compound  space group  system  functional  remark  result  observed
hexagonal Zr5CSb3  P63/mcm, #193  (21-30) slab  r²SCAN  -  surface energy 1.20 J/m²  -
tetragonal Ga3Cu3SiTe8  P-4, #81  -  Boltzmann equation in r2SCAN  -  ratio of the best direction's lattice thermal conductivity to the worst's at 300 K by the Boltzmann equation in r2SCAN 1.07; lattice thermal conductivity in its worst direction at 300 K by the Boltzmann equation in r2SCAN 6.61 W/(m K); mean width of the phonons, as a share of their frequency, in r2SCAN at 300 K 1.1 %; mean lattice thermal conductivity at 300 K by the Boltzmann equation in r2SCAN 6.76 W/(m K)  -
rhombohedral Pt4La3  R-3, #148  -  r2SCAN+D4  -  bulk modulus 100 GPa  -
monoclinic Te2O5  P21, #4  -  Boltzmann equation in r2SCAN  -  share of the lattice thermal conductivity that is tunnelling between modes at 300 K by the Boltzmann equation in r2SCAN 3.22 %; ratio of the best direction's lattice thermal conductivity to the worst's at 300 K by the Boltzmann equation in r2SCAN 3.08; lattice thermal conductivity in its worst direction at 300 K by the Boltzmann equation in r2SCAN 2.94 W/(m K); mean width of the phonons, as a share of their frequency, at 300 K by the Boltzmann equation in r2SCAN 1.55 %; mean lattice thermal conductivity in r2SCAN at 300 K 6.3 W/(m K)  -
CaBe2Ge2-type Ni2SmAs2  -  -  GGA-PBEsol  -  logarithmic mean energy of the phonons that couple 12.3 meV; London penetration depth without defects 58 nm; coherence length without defects 3193 nm; product of λ and the phonons' mean square energy 91 meV²  -
orthorhombic In2Mg5  Ibam, #72  -  linear response in r2SCAN  -  electron-phonon coupling λ 0.38  -
Bi2MgSnO6  P21/c  -  r2SCAN+rVV10  -  net moment 0.00 μB per atom  -
delafossite AgLuO2  -  -  r²SCAN  -  lattice thermal conductivity along a at 300 K by the Boltzmann equation in r2SCAN 11.65 W/(m K); lattice thermal conductivity along b at 300 K by the Boltzmann equation in r2SCAN 11.65 W/(m K); lattice thermal conductivity along c at 300 K by the Boltzmann equation in r2SCAN 14.58 W/(m K); free path beyond which half of the heat is carried at 300 K by the Boltzmann equation in r2SCAN 56.3 nm; mean lattice thermal conductivity with one isotope of each element at 300 K by the Boltzmann equation in r2SCAN 12.68 W/(m K); share of the heat-carrying phonons' scattering that is by four-phonon collisions at 300 K by the Boltzmann equation in r2SCAN 26.2 %  -
tetragonal Zn4RbP3  P4/mmm, #123  -  Boltzmann equation in r2SCAN+rVV10  -  share of the lattice thermal conductivity that is tunnelling between modes at 300 K by the Boltzmann equation in r2SCAN 6.84 %; ratio of the best direction's lattice thermal conductivity to the worst's at 300 K by the Boltzmann equation in r2SCAN 2.77; lattice thermal conductivity in its worst direction at 300 K by the Boltzmann equation in r2SCAN 1.11 W/(m K); mean width of the phonons, as a share of their frequency, at 300 K by the Boltzmann equation in r2SCAN 4.42 %; mean lattice thermal conductivity at 300 K by the Boltzmann equation in r2SCAN 2.43 W/(m K)  -
D019 Ir3W  -  -  G0W0 from r2SCAN  -  lifetime of electrons at 2 eV by G0W0 7.5 fs; inelastic mean free path of electrons at 2 eV by G0W0 2.7 nm; inelastic mean free path of electrons at 5 eV by G0W0 1.6 nm; lifetime of holes at 2 eV by G0W0 11.7 fs; inelastic mean free path of holes at 2 eV by G0W0 4.5 nm  -
orthorhombic CaSi2O5  Pbam, #55  temperature: 300  Boltzmann equation in PET-MAD, on a structure that the potential relaxed and DFT didn't  -  share of the lattice thermal conductivity that is tunnelling between modes at 300 K by the Boltzmann equation in a learned potential 5.57 %; share of the heat-carrying phonons' scattering that is by four-phonon collisions at 300 K by the Boltzmann equation in a learned potential 2.2 %; free path beyond which half of the heat is carried at 300 K by the Boltzmann equation in a learned potential 42.1 nm; lattice thermal conductivity along a at 300 K by the Boltzmann equation in a learned potential 12.08 W/(m K); lattice thermal conductivity along b at 300 K by the Boltzmann equation in a learned potential 14.83 W/(m K); lattice thermal conductivity along c at 300 K by the Boltzmann equation in a learned potential 14.31 W/(m K)  -
orthorhombic Ga3Fe5Ge2  Cmcm, #63  -  r²SCAN  -  bulk modulus 123 GPa  -
monoclinic InAgSeS  Cc, #9  -  r2SCAN+rVV10, Reuss's bound at 300 K  -  Reuss bulk modulus at 300 K by r2SCAN with dispersion forces 51.8 GPa  -
SrPd3Zn2  P6/mmm  (10-10) surface  r²SCAN  -  surface energy 1.20 J/m²  -
orthorhombic CuPt2  Pnma, #62  (203) slab  r²SCAN  -  work function 5.45 eV  -
monoclinic HgGd2O4  C2/m, #12  -  HSE  without scattering by spins  lattice thermal conductivity along a at 300 K by the Boltzmann equation in HSE06 5.33 W/(m K); lattice thermal conductivity along b at 300 K by the Boltzmann equation in HSE06 4.81 W/(m K); lattice thermal conductivity along c at 300 K by the Boltzmann equation in HSE06 4.82 W/(m K); mean lattice thermal conductivity with one isotope of each element at 300 K by the Boltzmann equation in HSE06 4.71 W/(m K); lattice thermal conductivity in its best direction at 300 K by the Boltzmann equation in HSE06 5.53 W/(m K)  -
monoclinic OsSbSe  P21/c, #14  -  Boltzmann equation in r2SCAN  -  share of the lattice thermal conductivity that is tunnelling between modes at 300 K by the Boltzmann equation in r2SCAN 0.49 %; ratio of the best direction's lattice thermal conductivity to the worst's at 300 K by the Boltzmann equation in r2SCAN 1.23; lattice thermal conductivity in its worst direction at 300 K by the Boltzmann equation in r2SCAN 19.32 W/(m K); mean width of the phonons, as a share of their frequency, at 300 K by the Boltzmann equation in r2SCAN 0.24 %; mean lattice thermal conductivity in r2SCAN at 300 K 21.2 W/(m K)  -
BiRhTe  P213  temperature: 600, carriers: electrons, doping: 19  phonons at Γ and the response to a field (r2SCAN+rVV10)  -  static permittivity, as AMSET was given it 40.7; polar phonon's effective energy 20 meV  -
tetragonal Ga3Cu3SiSe8  P-4, #81  -  r²SCAN  -  bulk modulus 58 GPa  -
CaTh4As5  Immm  -  r²SCAN  -  energy of formation -1.61 eV per atom  -
triclinic ZrBiO4  P-1, #2  -  r2SCANh  -  electronic permittivity 5.25; lowest optical vibration at Γ 56 cm⁻¹; highest vibration at Γ, with the longitudinal shift 749 cm⁻¹  -
CaFe2O4-type Dy2BaO4  -  -  r2SCAN0  -  volume 15.4 Å³ per atom  -
rhombohedral AlTbH6  R-3m, #166  -  r²SCAN  -  electron-phonon coupling λ with 0.1 electrons per atom in r2SCAN 1.08; logarithmic mean energy of the phonons that couple with 0.1 electrons per atom in r2SCAN 22.2 meV; superconducting temperature by anisotropic theory with 0.1 electrons per atom in r2SCAN 24.5 K; superconducting temperature with 0.1 electrons per atom in r2SCAN 18.8 K  -
cubic TaKO3  -  -  HSE  -  volume 12.7 Å³ per atom  volume = 12.69 Å³/atom (298 K, diffraction)
tetragonal CdAg2SiSe4  I-4, #82  -  G0W0 from r2SCAN (with r2SCAN's spin-orbit coupling added)  -  computed least direct gap by G0W0 with spin-orbit coupling 1.86 eV; computed excess of the least direct gap over the band gap by G0W0 with spin-orbit coupling 0.03 eV  -
triclinic La3CI5  P-1, #2  -  r2SCAN+rVV10  -  net moment 0.00 μB per atom  -
ScHfN2  R-3m  -  r²SCAN  -  net moment 0.00 μB per atom  -
rhombohedral Bi2GeTe4  R-3m, #166  -  optB86b-vdW  -  density 7.34 g/cm³; energy above competing phases 4 meV/atom  density = 7.512 g/cm³ (trigonal, X-ray density)
orthorhombic InLa3Te6  Pnnm, #58  -  r2SCAN+rVV10  -  electrons' distance to the next band at their edge 0.07 eV; holes' least distance to the next band, among the states near their edge 0.00 eV; hole mass in the lightest direction 0.65 mₑ; hole mass in the heaviest direction 1.57 mₑ; distance from the holes' edge to the other spin's 0.00 eV; holes' distance to the next band at their edge 0.03 eV  -
orthorhombic RuMo5Nb6  Immm, #71  -  r²SCAN  -  bulk modulus 229 GPa  -
orthorhombic Zn2Pd2Ba  Fddd, #70  -  r²SCAN  -  resistivity at 300 K of a square wire 8 nm wide in r2SCAN, with any correction for spin-orbit coupling 33.8 μΩ cm; Drude lifetime of the electrons at 300 K in r2SCAN, with any correction for spin-orbit coupling 9.3 fs; phonon-limited resistivity at 77 K by Ziman's formula in r2SCAN, with any correction for spin-orbit coupling 9.18 μΩ cm; plasma energy in r2SCAN, with any correction for spin-orbit coupling 3.55 eV; rise of the phonon-limited resistivity with temperature at 300 K 0.342 % per K; ratio of the highest to the lowest resistivity by direction in r2SCAN, with any correction for spin-orbit coupling 3.25  -
rhombohedral ordered Hg0.5Cd0.5Te  R3m, #160  (01-15) slab  r²SCAN  may be polar  surface energy 0.28 J/m²  -